DFT results

| formula | space group | system | method | remark | result | experimental value |
|---|---|---|---|---|---|---|
| tetragonal Hf-Pt-Ga-Bi compound Hf2Pt2GaBi | #115 | - | r2SCAN | - | bulk modulus K 147 GPa | - |
| trigonal silicon diselenide | #164 | +1.5% (0001) biaxial strain | TASK | - | electron effective mass 0.35 m0 | - |
| cubic Yb3PbC (ytterbium lead carbide) | #221 | - | PBEsol | without LO-TO splitting | highest Γ-point phonon frequency 339 cm⁻¹ | - |
| orthorhombic HgGe2SnTe4 | #65 | - | LDA | - | density of electronic states g(E) within roughly 0.2 eV on either side of the Fermi level 0.357 states/eV per atom | - |
| HfNbZrS6 | R3 | - | rVV10 | - | formation enthalpy -1.5 eV per atom | - |
| U2CoPtGa | Pmc21 | - | PBEsol | - | crystallographic density Dx 15.30 g/cc; average nearest-neighbor distance ⟨dNN⟩ 2.524 Å; unit-cell parameter a 3.230 Å; unit-cell edge length b 6.971 Å; lattice parameter c 7.708 Å; average Ga-site bond length (14 nearest neighbors) 3.122 Å | - |
| rhombohedral ZrNb2MoB4 (zirconium niobium molybdenum boride) | #166 | - | PET-OMAD-S (machine-learned potential) | - | elastic constant C44 170.8 GPa; Poisson's ratio (Hill) 0.226; longitudinal acoustic velocity (polycrystalline average) 7.261 km s⁻¹; S-wave velocity of the polycrystalline material 4.321 km s⁻¹; ΘD (elastic) 618.0 K | - |
| rhombohedral Mg-Fe-Al compound Mg2Fe3Al | #166 | - | HSE06 | doubtful: it includes the strain energy of another functional's geometry | formation enthalpy 0.1 eV per atom | - |
| cubic Ba2CePuO6 (barium cerium plutonium oxide) | #225 | - | r2SCAN | - | theoretical band gap 0.5 eV | - |
| tetragonal PtNiGeSi | #99 | - | r²SCAN+rVV10 | - | density of electronic states g(E) within roughly 0.2 eV on either side of the Fermi level 0.221 states/eV per atom; mean carrier speed at the Fermi energy 6.474 10⁵ m/s | - |
| Ir10CuPd | P-6m2 | - | MACE-MPA-0 (machine-learned potential) | - | elastic constant C44 79.98 GPa; Poisson's ratio (Hill) 0.334; longitudinal acoustic velocity (polycrystalline average) 4.951 km s⁻¹; S-wave velocity of the polycrystalline material 2.473 km s⁻¹; ΘD (elastic) 340.0 K | - |
| cubic copper(I) chloride | #216 | in the CuBr lattice | PBEsol | - | Poisson's ratio (Hill) 0.242; longitudinal acoustic velocity (polycrystalline average) 3.414 km s⁻¹; S-wave velocity of the polycrystalline material 1.992 km s⁻¹; ΘD (elastic) 234.4 K | unstrained CuCl (F-43m): Debye temperature 179 K; unstrained CuCl (zincblende, F-43m): Poisson's ratio 0.396 (Hill average from single-crystal stiffnesses, ultrasonic pulse), longitudinal speed of sound 3.512 km/s (Hill average from single-crystal stiffnesses, ultrasonic pulse), transverse speed of sound 1.456 km/s (Hill average from single-crystal stiffnesses, ultrasonic pulse) |
| trigonal Ti2Pt3S4Se6 | #156 | under 2 GPa pressure | rev-vdW-DF2 | - | theoretical band gap 0.0 eV | - |
| ZrAuSn | Pnma | - | r2SCAN | - | V/N 21 Å³/atom | - |
| orthorhombic Cs-K-Cd-Pb compound CsKCdPb | #40 | - | r2SCAN | - | ΘD (elastic) 101.5 K | - |
| LuPb | I41/amd | - | LDA (VWN) | - | density of electronic states g(E) within roughly 0.2 eV on either side of the Fermi level 0.375 states/eV per atom; mean carrier speed at the Fermi energy 5.282 10⁵ m/s | - |
| cubic krypton | #229 | - | r²SCAN+D3(BJ) | - | theoretical band gap 8.0 eV | Kr (solid): band gap 11.6 eV (ionization to conduction band bottom) |
| tetragonal CaZnSiGeN4 | #82 | +1% (001) biaxial strain | PET-OMAD-S+D3(BJ) (machine-learned potential) | - | V/N 12 Å³/atom | - |
| orthorhombic ScSnCl5 (scandium tin chloride) | #71 | - | EV93 | - | theoretical direct band gap 2.988 eV | - |
| Al4SiC4 | P63mc | -1% biaxial strain in the (0001) plane | HSE06 | - | lattice strain Δd/d0 of the (0001) planes 0.276 % | - |
| orthorhombic Ta-Al compound TaAl2 | #70 | - | PET-OMat-S (machine-learned potential) | - | formation enthalpy -0.1 eV per atom | - |
| NbFeNi | Pma2 | - | r2SCAN | - | V/N 13 Å³/atom | - |
| HfZr3S8 | C2/m | +3.6% shear strain between [010] and [100] | rev-vdW-DF2 | - | energy difference ΔE with respect to the unstrained lattice 1.422 meV atom⁻¹; shear stress σs 0.560 GPa | - |
| tetragonal Pd-Al compound Pd8Al | #139 | under 6 GPa pressure | PBEsol | - | density of electronic states g(E) within roughly 0.2 eV on either side of the Fermi level 1.034 states/eV per atom | - |
| monoclinic W2ReS4Se2 | #8 | under 1 GPa pressure | vdW-DF2 | - | V/N 21 Å³/atom | - |
| tetragonal BaYMn4P4 (barium yttrium manganese phosphide) | #123 | under 1.5 GPa pressure | HSE06 | - | net spin moment 1.7 Bohr magnetons per atom | - |
| orthorhombic sulfur dioxide | #41 | under 1.5 GPa pressure | HSE06+D3 | - | theoretical direct band gap 5.032 eV; directionally averaged hole effective mass (harmonic mean) 1.675 m0 | - |
| trigonal Mo5S6 (molybdenum sulfide) | #163 | - | OFR2 | - | formation enthalpy -0.6 eV per atom | - |
| rhombohedral NiMn2TiO6 (nickel manganese titanium oxide) | #146 | - | HSE06 | - | net spin moment 0.4 Bohr magnetons per atom | - |
| rhombohedral Ti2VCr2N5 (titanium vanadium chromium nitride) | #160 | - | PBEsol | - | unit-cell parameter a 2.954 Å; lattice parameter c 34.87 Å; crystallographic density Dx 6.062 g/cc; average nearest-neighbor distance ⟨dNN⟩ 2.048 Å | - |
| rhombohedral Mn2CrGaO6 (manganese chromium gallium oxide) | #146 | - | PET-OMat-S (machine-learned potential) | - | V/N 10 Å³/atom | - |
| Ba2WAlO6 | Fm-3m | - | rSCAN | - | theoretical band gap 0.0 eV | - |